DFT results

AsB in #194 by rev-vdW-DF2 → average volume per atom 18.4 Å³/atom; vs experiment: AsB (F-43m): volume = 13.63 Å³/atom (diffraction)
Al₂MnPrSn₂ in #63 by DFT-PBE → unit-cell edge length a 4.443 Å, cell parameter along the b axis 17.64 Å, lattice parameter c 6.744 Å
Hf2Ag in Cmcm by DFT-PBE → volumetric mass density 12.54 g/cm³, avg. NN distance rNN 3.017 Å, unit-cell edge length a 4.233 Å, cell parameter along the b axis 13.49 Å, lattice parameter c 4.312 Å
ordered BaZr₀.₅Ti₀.₅O₃ in #99, -2% (110) biaxial strain by rigid-ion Morse (force field) (remark: doubtful) → E_strain 11.06 meV atom⁻¹, half-trace of the in-plane stress tensor (compression negative) -6.715 GPa
2H-CSi, under uniaxial strain of -0.5% in the [112̄0] direction by GW (G0W0 from PBE) → computed VBM–CBM gap 3.08 eV; vs experiment: unstrained CSi (2H, P63mc): band gap = 3.33 eV (indirect)
Ni2SeO in P4/mmm, at 5 GPa by DFT-PBE → D(E) averaged from about 0.2 eV below to about 0.2 eV above EF 0.809 states/eV per atom, average band velocity magnitude at EF 4.455 10⁵ m/s, DOS spin polarization near EF -17.13 %, maximum local spin moment 0.843 μ_B
ZrTiO4 in P21/m, at 3 GPa by DFT-r2SCAN (remark: doubtful: the cell's symmetry or starting geometry may have kept it from a lower structure) → computed lowest direct band-gap energy E_dir 3.568 eV; vs experiment: ZrTiO4 (alloy, Pbcn) at ambient pressure: band gap = 3.65 eV (diffuse reflectance at room temperature)
ordered Mg₀.₅Zn₀.₅O in #8, ε = +2.4% along [010], all other strain components zero by DFT-PBEsol → E_strain 4.185 meV atom⁻¹, uniaxial stress (+ tensile, − compressive) 4.963 GPa
Zn2SiO4 in I-42d by HSE06@PBE → computed lowest direct band-gap energy E_dir 4.746 eV; vs experiment: Zn2SiO4 (willemite, R-3): band gap = 5.4 eV
FeI2 in P-3m1, +3% biaxial strain in the (0001) plane, other dimensions held by rev-vdW-DF2 → magnetic moment per atom 0.00 Bohr magnetons per atom
Au2O2Se in I4/mmm by DFT-r2SCAN → average volume per atom 14.7 Å³/atom
NbO₄W in #31 by DFT-r2SCAN → maximum first-shell O–neighbour separation r_max 2.076 Å
half-Heusler PdSnZr, +1.5% (111) biaxial strain by DFT-r2SCAN → average volume per atom 21.9 Å³/atom; vs experiment: unstrained PdSnZr (F-43m): volume = 21.05 Å³/atom (diffraction)
ordered Ta₀.₆Nb₀.₄C in #12 by SevenNet-0 (machine-learned potential) → E_form -0.60 eV atom⁻¹
ordered Zr₀.₅Hf₀.₅N in #123 by DFT-PBEsol → average volume per atom 11.6 Å³/atom
As₂Fe in #58 by PET-MAD-S 1.6 (machine-learned potential) → Hill-averaged shear modulus GH 118.8 GPa, Hill Young's modulus EH 276.4 GPa
AuNi₂Sn in #123, +1.2% (001) biaxial strain by PET-OMat-S (machine-learned potential) → E_strain 1.255 meV atom⁻¹, half-trace of the in-plane stress tensor (compression negative) 1.078 GPa
ordered Sn₀.₅Ge₀.₅ in #119, ε = +3.6% along [110], all other strain components zero by DFT-PBEsol (remark: doubtful) → E_strain 10.73 meV atom⁻¹
AlGa₂In₃Se₆, two-dimensional structure, +2.4% in-plane biaxial strain by rVV10 → computed lowest direct band-gap energy E_dir 1.146 eV
AlB₃N₄ in #25 by r²SCAN+D3(BJ) → average volume per atom 10.3 Å³/atom
open-framework Si (Si24) in Cmcm, -0.75% biaxial strain in the (001) plane by SCC-DFTB (tight binding) → E_strain 1.553 meV atom⁻¹, half-trace of the in-plane stress tensor (compression negative) -1.522 GPa
inverse perovskite Ba₃OPb by DFT-r2SCAN → compression modulus 39 GPa
Tl2BiSbS4 in C2/m by DFT-HSE06 → computed lowest direct band-gap energy E_dir 0.414 eV
2H-GaSb by PBE0 → computed lowest direct band-gap energy E_dir 0.978 eV; vs experiment: GaSb (P63mc): band gap = 0.84 eV (nanostructure, monochromated valence EELS onset)